Q: What does DFT-LDA give for TiGeSe4 [P2/m]?
A: The DOS(EF) is 0.355 states/eV per atom.

Task: estimate the rev-vdW-DF2 result for Ga2NCl [Pmn21].
Answer: calculated density 4.408 g/cc, mean nearest-neighbor separation 2.177 Å, lattice parameter along the a axis 3.102 Å, b 10.40 Å, length of lattice vector c 4.411 Å and avg. 1NN shell distance (Ga site) 2.238 Å

Q: What does DFT (PBEsol) give for indium niobium sulfide (InNbS4) [I-4]?
A: The calculated density is 3.562 g/cc, the mean nearest-neighbor separation is 2.311 Å, the lattice parameter along the a axis is 5.495 Å, the length of lattice vector c is 10.37 Å and the avg. NN distance at the In site (4 neighbors) is 2.474 Å.

Q: What does DFT-LDA give for GaAlNAs [R3m]?
A: The density of states within about 0.2 eV of the Fermi energy is 0.133 states/eV per atom.

Q: What does PBE+D3(BJ) give for zirconium platinum selenide (ZrPtSe4) [P-3m1] (+1.6% biaxial strain in the (0001) plane, other dimensions held)?
A: The mean nearest-neighbor separation is 2.616 Å, the minimum first-shell coordination distance d_min of Pt is 2.529 Å and the maximum first-shell bond length around platinum is 2.529 Å.

Q: What does DFT (PBE) give for Si2CGe [Cm] (+2% uniaxial strain along [100])?
A: The lattice parameter along the a axis is 11.17 Å, the b is 3.110 Å, the length of lattice vector c is 11.21 Å, the calculated density is 3.885 g/cc, the mean nearest-neighbor separation is 2.081 Å and the minimum first-shell coordination distance d_min of Si is 1.902 Å.

Task: estimate the DFT (PBE) result for Ge3Si3N8 [Cc] (+1% biaxial strain in the (100) plane).
Answer: CBM effective mass 0.36 m_e

Q: What does r2SCAN meta-GGA give for FePt2Ni intermetallic [Cmmm]?
A: The net magnetization is 0.00 μ_B/atom.

Q: What does PET-OMAD-S (machine-learned potential) give for Hf3Ge3N8 [R3]?
A: The lowest zone-center optical phonon frequency (negative if imaginary) is 58.77 cm⁻¹.

Q: What does DFT (PBE) give for rubidium thallium oxide (RbTlO) [P4/nmm]?
A: The reciprocal of the direction-averaged inverse hole effective mass is 1.024 m_e.

Task: estimate the rev-vdW-DF2 result for a sheet of InS (+1.5% uniaxial strain in its plane, at right angles to a shortest lattice vector).
Answer: E_vac − E_CBM 5.03 eV

Task: estimate the GFN1-xTB (tight binding) result for molybdenum rhenium sulfide (Mo3ReS8) [Imm2] (+3.6% shear strain between [001] and [010]).
Answer: density of states within about 0.4 eV of the Fermi energy 0.240 states/eV per atom

Q: What does r²SCAN+rVV10 give for sodium copper tungsten oxide (Na2Cu2WO6) [C2/m]?
A: The CBM effective mass is 4.73 m_e.

Q: What does r2SCAN meta-GGA give for A-type Gd2O3?
A: The mean atomic volume is 14.2 Å^3/atom.
When Gd2O3 (Ia-3) is measured, the volume is 15.70 Å³/atom (diffraction).

Task: estimate the HSE06@PBE result for indium gallium nitride (InGa2N3) [Cm].
Answer: theoretical E_gap 1.68 eV

Task: estimate the PET-OMat-S (machine-learned potential) result for yttrium cobalt silver boride (YCoAgB2) [I-4m2] (remark: without LO-TO splitting).
Answer: ω_max(Γ) 644 cm⁻¹

Task: estimate the DFT (PBEsol) result for Ti8C5 [R-3m] (+0.5% biaxial strain in the (11-20) plane).
Answer: lattice parameter along the a axis 6.094 Å, length of lattice vector c 14.80 Å, calculated density 4.653 g/cc, mean nearest-neighbor separation 2.098 Å, minimum first-shell coordination distance d_min of C 2.087 Å and maximum first-shell bond length around carbon 2.157 Å
In experiments on unstrained Ti8C5 (trigonal ordered, R-3m), a = 6.115, c = 14.9 Å.

Q: What does DFT (PBE) give for Pb3HfZrSnO9 [P3m1]?
A: The theoretical E_gap is 3.04 eV.

Task: estimate the PBE+D3(BJ) result for tantalum tungsten sulfide (TaWS4) [P-6m2] (+0.5% biaxial strain in the (0001) plane).
Answer: lattice parameter along the a axis 3.244 Å, length of lattice vector c 12.02 Å, calculated density 7.471 g/cc, mean nearest-neighbor separation 2.440 Å, minimum first-shell coordination distance d_min of Ta 2.454 Å and maximum first-shell bond length around tantalum 2.454 Å

Task: estimate the RPBE result for Cu5Zn8 [I-43m] (remark: doubtful).
Answer: density of states within about 0.4 eV of the Fermi energy 0.195 states/eV per atom

Q: What does r2SCAN meta-GGA give for GeSc2Se2Te2 [I-4m2]?
A: The mean atomic volume is 26.2 Å^3/atom.

Task: estimate the DFT-LDA result for SnGe2S3 [P3m1].
Answer: mean atomic volume 20.3 Å^3/atom

Q: What does DFT (PBE) give for a sheet of MoSTe (remark: doubtful)?
A: The CBM effective mass is 0.71 m_e.

Q: What does DFT (PBEsol) give for bct Sn [I4/mmm]?
A: The C44 is 21.92 GPa.